Simulation summary

Compound; Symmetry; System; Functional; Remark; Result; experiment
Mg2Sc2MoWO8; C2/m, #12; -; r2SCAN; "not the ground state; doubtful"; CBM effective mass 0.38 m_e; -
TmBi2O4Br; P4/mmm, #123; +0.75% biaxial strain parallel to (001); MACE-MPA-0 (machine-learned potential); -; average volume per atom 17.7 Å³/atom; unstrained TmBi2O4Br (P4/mmm): volume 16.95 Å³/atom (diffraction)
Y4C2SbP; P-6m2; -; PBEsol; -; average volume per atom 20.3 Å³/atom; -
LiNaAl2S4; I-4, #82; -; WC; -; average volume per atom 21.3 Å³/atom; -
paramontroseite VO2; Pnma; +1.2% biaxial strain in the (010) plane; HSE06; -; average volume per atom 11.0 Å³/atom; unstrained VO2 (Pnma): volume 11.21 Å³/atom (diffraction)
SrPbTi2O6; Pmm2, #25; lattice fixed to that of CaPbTi2O6; PBEsol; -; calculated minimum direct band gap 2.714 eV; -
Mg2LiAlSe4; Cm; -; MACE-MPA-0 (machine-learned potential); -; bulk elastic modulus 39 GPa; -
Ti4Ni4In2SbP; I-4, #82; -; PBEsol; -; bulk elastic modulus 143 GPa; -
Ru2PtAl3; Cmmm; at 3 GPa; HSE03; -; calculated bandgap energy 0.00 eV; -
BaNi3Cu2; P6/mmm, #191; -; HSE06; -; lowest zone-center optical phonon frequency (negative if imaginary) 51.19 cm-1; -
chalcopyrite AgAlSe2; -; -; r2SCAN+D3(BJ); doubtful: it includes the strain energy of another functional's geometry; structural energy difference relative to the P-4m2 form -36.79 meV atom⁻¹; -
Ta3W2Ti; P3m1, #156; -; MS0; -; average volume per atom 16.6 Å³/atom; -
Hf2Ti2O; P4/mmm, #123; [110] axis strained uniaxially by +2%; PET-OMAD-S (machine-learned potential); -; lowest zone-center optical phonon frequency (negative if imaginary) 125.2 cm-1; -
Si-III; -; [001], [110] shear strain component = +3.6%; HSE06; -; calculated bandgap energy 0.16 eV; unstrained Si (Ia-3): band gap 0.03 eV (far-infrared transmission)
Ni3Sn; P63/mmc, #194; -; HSE06; -; density of states within about 0.2 eV of the Fermi energy 0.325 states/eV per atom; -
WMo3S8; P-6m2, #187; [1-100], [0001] shear strain component = +3.38%; PET-OMAD-S+D3(BJ) (machine-learned potential); -; "strain energy per atom 1.397 meV atom⁻¹; σ_shear 0.745 GPa"; -
RuCuO3; Pmmm; -; HSE06; -; average volume per atom 11.1 Å³/atom; -
BaAlGaB2O7; R3, #146; [11-20] axis strained uniaxially by +1.2%; PBEsol; -; "mean electronic dielectric constant ε_∞ 2.630; long-wavelength index of refraction (isotropic average) 1.622"; -
VInF3; Pm-3m; -3% biaxial strain in the (111) plane; PET-OMat-S (machine-learned potential); -; "ω_max(Γ) of the simulation cell 484.1 cm-1; strain energy per atom 7.625 meV atom⁻¹; avg. in-plane stress (+ = tension) -2.642 GPa"; -
Pr2Cu2GeSn; P-6m2, #187; -; SevenNet-l3i5 (machine-learned potential); -; ΔH_f -0.60 eV/atom; -
Ba2MgCdZn2Se6; C2/m; -; PBEsol; -; total (electronic + ionic) dielectric constant 16.0; -
Cu2O; Pn-3m, #224; [110], [001] shear strain component = +1.5%; HSE06; -; "calculated minimum direct band gap 1.945 eV; strain energy per atom 0.120 meV atom⁻¹; σ_shear 0.191 GPa"; unstrained Cu2O (cuprite, Pn-3m): band gap 2.17 eV
CdTlGaSe2Te2; C2, #5; lattice fixed to that of CdInGaSe2Te2; r2SCAN; without LO-TO splitting; maximum zone-center phonon frequency (no LO-TO splitting) 241 cm-1; -
MgZn2SeTe2; Imm2, #44; -; DD-RSH-CAM; -; calculated minimum direct band gap 2.939 eV; -
Ti2Ir2Rh3Pt; Fmmm, #69; -; PET-MAD-S 1.6 (machine-learned potential); -; bulk elastic modulus 237 GPa; -
Sc2Se3; Pnma, #62; +3% biaxial strain parallel to (001); HSE06; -; "unit cell dimension a 10.87 Å; unit-cell edge length b 3.886 Å; unit-cell parameter c 10.31 Å; mass per unit volume 4.987 g/cm³; mean NN distance 2.752 Å; shortest Se–X distance (X in the first shell) 2.728 Å"; unstrained Sc2Se3 (Sc2S3 type, orthorhombic, Fddd): density 4.55 g/cm³ (298 K)
Mg2Pb2SnS5; R3m, #160; at 3 GPa; SOGGA; -; average volume per atom 20.9 Å³/atom; -
Mg2Si; Fm-3m; +2% biaxial strain in the (001) plane; r2SCAN; without LO-TO splitting; maximum zone-center phonon frequency (no LO-TO splitting) 274 cm-1; unstrained Mg2Si (Fm-3m): highest zone-centre phonon 267 cm⁻¹ (at 300 K)
In3GaP3Sb; Pmm2, #25; -; MACE-MPA-0 (machine-learned potential); -; average volume per atom 27.2 Å³/atom; -
BeTe; P42/mnm, #136; -; GW (G0W0@r2SCAN); -; "onset energy of strong light absorption (abs. coeff. 10/μm) 4.677 eV; R(589 nm) 19.63 %; n at 589 nm 2.591; optical extinction coefficient at a wavelength of 589 nm 0.000; n at 193 nm 2.762; optical extinction coefficient at a wavelength of 193 nm 3.199"; BeTe (F-43m): refractive index 2.65 (at 589 nm)
Hg3BeSeTe3; Pmm2, #25; -; LDA; doubtful: it includes the strain energy of another functional's geometry; ΔH_f -0.19 eV/atom; -
W3Mo; Pm-3n; -; OFR2; -; average volume per atom 15.9 Å³/atom; -